Calculated properties

Calculations on trigonal InMn2O6Sc (space group P-3m1, No. 164) (spin polarisation off) with DFT-PBE (remark: doubtful: it includes the strain energy of another functional's geometry) yield an energy relative to the FM-initialized state of 1523 meV per Mn atom.
With rev-vdW-DF2, we obtain for monoclinic B2GaN2P (space group Cm, No. 8) an a of 14.69 Å, a lattice constant b of 2.948 Å, a unit cell dimension c of 8.415 Å, a density of 3.222 g/cm^3, a mean distance to the closest neighbouring atom of 1.550 Å and a lattice parameter β (conventional cell) of 121.7 degrees.
With DFT-r2SCAN, we obtain for fluorite-type PtSn2 (space group Fm-3m, No. 225) a density of 10.52 g/cm^3, a mean distance to the closest neighbouring atom of 2.810 Å, an a of 6.488 Å and a mean distance d_avg of the 4 nearest atoms from the Sn site of 2.810 Å. In the lab, it shows a = 6.425 Å (fluorite type).
With EAM (force field), we obtain for trigonal CoNiPd2 (space group P3m1, No. 156) a lowest zone-center optical phonon frequency (negative if imaginary) of 66.90 cm^-1.
Calculations on cubic AsTi (space group Fm-3m, No. 225) with AM05 yield a V/N of 16.8 Å^3/atom.
With MACE-MPA-0 (machine-learned potential), we obtain for Ba2YNbO6 (space group Fm-3m) (-4.5% uniaxial strain along [111]) a lowest zone-center optical phonon frequency (negative if imaginary) of -107.5 cm^-1.
Calculations on Sr2ZrSnO6 (space group Fm-3m) with DFT-PBEsol yield a density of 5.811 g/cm^3, a mean distance to the closest neighbouring atom of 2.212 Å, an a of 8.193 Å and a smallest separation between any tin atom and another atom of 2.039 Å.
With PBE0@PBE, we obtain for monoclinic ordered Al0.5In1.5O3 (space group Cm, No. 8) a computed VBM–CBM gap of 3.33 eV.
With DFT (LDA), we obtain for a nanosheet of FePTe3 (uniaxial ΔL/L_0 = +2% along the in-plane direction orthogonal to a shortest lattice vector) an ionization potential of 4.93 eV.
Calculations on trigonal Mn6O (space group P-31m, No. 162) ([0001] axis strained uniaxially by +0.5%) with DFT-PBEsol yield an a of 4.489 Å, a unit cell dimension c of 3.943 Å, a density of 8.342 g/cm^3, a mean distance to the closest neighbouring atom of 1.922 Å, a d_min(O–first shell) of 1.922 Å and a distance from O to its farthest first-shell neighbor of 1.922 Å.
With DFT-PBEsol, we obtain for monoclinic Cs4S3SnTe (space group Cc, No. 9) a V/N of 39.8 Å^3/atom.
Calculations on tetragonal MoN3W2 (space group I4/mmm, No. 139) with r2SCAN+SOC yield a near-Fermi-level density of states (DOS, window half-width ≈ 0.2 eV) of 0.296 states/eV per atom.
Calculations on RbF (space group Fm-3m) with HSE06@PBE yield a computed VBM–CBM gap of 8.09 eV. In the lab, it shows a band gap of 10.3 eV (NaCl structure).
With PBE+D3(BJ), we obtain for trigonal ordered Hf0.75Zr0.25SSe (space group P3m1, No. 156) (under biaxial strain of +2.4% in the (0001) plane, other dimensions fixed) a computed minimum direct band gap of 0.795 eV.
With DFT-r2SCAN, we obtain for orthorhombic CN3Nb3Ta (space group Pmm2, No. 25) (cell parameters taken from Nb3VCN3) a near-Fermi-level density of states (DOS, window half-width ≈ 0.2 eV) of 0.434 states/eV per atom.
Calculations on tetragonal CdPb3S5Sn (space group I4mm, No. 107) with HSEsol yield a computed minimum direct band gap of 0.506 eV.
Calculations on AuSn2 (space group Pbca) (-1.5% biaxial strain in the (001) plane) with PET-MAD-S 1.6 (machine-learned potential) yield a V/N of 25.1 Å^3/atom. Experiment gives unstrained AuSn2 (Pbca) a volume of 23.88 Å³/atom (diffraction).
Calculations on orthorhombic CO6Sn2 (space group C222, No. 21) with HSE06@PBE yield a computed VBM–CBM gap of 3.39 eV.
With WC, we obtain for alpha-GeTe (space group R3m, No. 160) a computed minimum direct band gap of 0.530 eV.
Calculations on cubic BaGd (space group Pm-3m, No. 221) (-1% equibiaxial strain in (001)) with DFT-PBE yield a magnetic moment per atom of 3.85 μ_B/atom.
Calculations on paraelectric LiNbO3 with HSE06@PBE yield a computed minimum direct band gap of 4.687 eV. As measured, LiNbO3 (R3c) has a smallest direct gap of 3.9 eV (single crystal, 298 K, direct transition).
With GW (G0W0 from PBE), we obtain for scheelite-type INaO4 (space group I4_1/a, No. 88) a computed minimum direct band gap of 4.364 eV.
Calculations on rhombohedral LaO6Y3 (space group R3, No. 146) (-1% equibiaxial strain in (0001)) with DFT-PBEsol yield a (0001) out-of-plane strain of 1.166 %.
Calculations on zinc-blende AlAs (space group F-43m) with DFT-PBE yield a static k value of 11.6. In experiments on AlAs (F-43m), the static permittivity is 10.06 (zincblende).
Calculations on cubic N4Sn3 (space group I-43d, No. 220) (external pressure of 15 GPa) with DFT-r2SCAN yield a computed minimum direct band gap of 1.408 eV. In experiments on N4Sn3 (Fd-3m) at ambient pressure, the band gap is 1.6 eV (powder, soft X-ray absorption and emission spectroscopy).
With DFT-r2SCAN, we obtain for rhombohedral Co3Pd2Si10 (space group R-3m, No. 166) a heat of formation of -0.31 eV per atom.
With MEAM (force field), we obtain for monoclinic Co7Cu (space group C2/m, No. 12) a V/N of 11.2 Å^3/atom.
With revPBE, we obtain for cubic CdPbZn2 (space group F-43m, No. 216) (remark: doubtful) a near-Fermi-level density of states (DOS, window half-width ≈ 0.2 eV) of 0.396 states/eV per atom.
With DFT-PBEsol, we obtain for AgTaO3 (space group R-3c) (+0.75% uniaxial strain along [0001]) a mean lateral strain ε_lat of -0.269 %.
Calculations on In2SbAs (space group P-4m2) with AM05 (remark: doubtful: it includes the strain energy of another functional's geometry) yield an energy per atom referenced to the I-42d structure of 12.87 meV/atom.
With vdW-DF-cx, we obtain for D024 HfPd3 a near-Fermi-level density of states (DOS, window half-width ≈ 0.4 eV) of 0.158 states/eV per atom.
With HSEsol, we obtain for trigonal Gd2O3 (space group P-3m1, No. 164) (cell parameters taken from La2O3) a largest local magnetic moment (spin contribution) of 6.860 Bohr magnetons.